At the r2SCAN meta-GGA level, Fr4Na4Te3Se [#107] ([110] axis strained by +3%, remaining dimensions unchanged) shows a minimum optical phonon frequency ω_min at the Γ point (imaginary modes negative) of 26.11 1/cm.
In experiments on SrZrO3 (Pnma), the volume is 13.79 Å³/atom (diffraction). At the DFT (PBEsol) level, tetragonal perovskite SrZrO3 shows an atomic volume of 13.7 Å³/atom.
When Ti (P63/mmc) is measured, the volume is 17.64 Å³/atom (diffraction). According to BEEF-vdW, α-Ti has an atomic volume of 17.3 Å³/atom.
According to HSE12, intermetallic La2Ag4ZnIn3 [#38] ([100], [010] shear strain component = +4.5%) (remark: doubtful) has a D(E) averaged from about 0.2 eV below to about 0.2 eV above EF of 0.462 states/eV per atom.
At the r2SCAN meta-GGA level, intermetallic Ta8MnMo [#2] (under 7.5 GPa) shows an atomic volume of 16.5 Å³/atom.
At the DFT (PBEsol) level, Sc2AlIn [Fm-3m] shows a minimum optical phonon frequency ω_min at the Γ point (imaginary modes negative) of 173.8 1/cm.
At the HSE06 hybrid DFT level, Ag2CdGeTe4 [#121] shows a conduction-band effective mass of 0.07 mₑ.
At the r2SCAN meta-GGA level, TiMoGeC3 [#156] (biaxial ε∥ = +1.6%, (0001) plane) shows an atomic volume of 12.9 Å³/atom.
At the HSE06+BSE level, the mercury molybdenum oxide HgMoO4 [#15] (biaxial ε∥ = -2.4%, (100) plane) shows an EB of the lowest-lying direct exciton of 0.498 eV and an index of refraction at 589 nm (excitons included) of 2.416.
According to HSE06 hybrid DFT, NbAg2Au [I4/mmm] has an atomic volume of 17.2 Å³/atom.
According to r2SCAN meta-GGA, Ga3Al2P3Sb2 [#44] (biaxial ε∥ = -2%, (001) plane) has a minimum optical phonon frequency ω_min at the Γ point (imaginary modes negative) of 51.44 1/cm.
According to DFT (PBEsol), B3 MgSe has an atomic volume of 26.1 Å³/atom.
According to DFT-LDA, Ca2MgPd2 [Immm] (+2.4% biaxial strain in the (001) plane) has a D(E) averaged from about 0.2 eV below to about 0.2 eV above EF of 0.415 states/eV per atom, an energy relative to the unstrained structure of 10.33 meV/atom and an average of the two in-plane principal stresses (tension taken as positive) of 3.111 GPa.
At the PET-MAD-S 1.6 (machine-learned potential) level, intermetallic SrGa6 [#123] shows a minimum optical phonon frequency ω_min at the Γ point (imaginary modes negative) of 12.05 1/cm.
According to HSE06 hybrid DFT, CdZn3S3Te [#156] ([1-100] axis strained uniaxially by -1.5%) has a mean transverse normal strain of 0.447 %.
At the evGW0@r²SCAN level, CsRbH2Br4 [#97] (lattice parameters set to CsRbH2Cl4 values) shows a theoretical bandgap energy of 7.34 eV.
At the DFT (PBEsol) level, intermetallic WMnMoAl [#216] shows a net spin moment of 0.45 μ_B/atom.
According to DFT (PBEsol), the hafnium silicide Hf3Si2 [#127] (remark: without LO-TO splitting) has a highest optical phonon frequency at Γ of 420 1/cm.
According to DFT (PBEsol), La10PN [#10] has a heat of formation of -0.43 eV atom⁻¹.
At the r2SCAN meta-GGA level, Al2S2Se [#71] shows a conduction-band effective mass of 0.51 mₑ.
According to r2SCAN meta-GGA, SrCaO2 [R-3m] has a theoretical bandgap energy of 3.90 eV.
According to MACE-MPA-0 (machine-learned potential), the palladium silver oxide PdAgO2 [#47] (biaxial ε∥ = +2%, (001) plane) (remark: without LO-TO splitting) has a highest optical phonon frequency at Γ of 455 1/cm.
According to DFT (PBEsol), TmLa2O4I [#123] (remark: doubtful) has a D(E) averaged from about 0.2 eV below to about 0.2 eV above EF of 0.772 states/eV per atom.
According to r2SCAN meta-GGA, Cs4HFBr2 [P2/m] has a heat of formation of -1.81 eV atom⁻¹.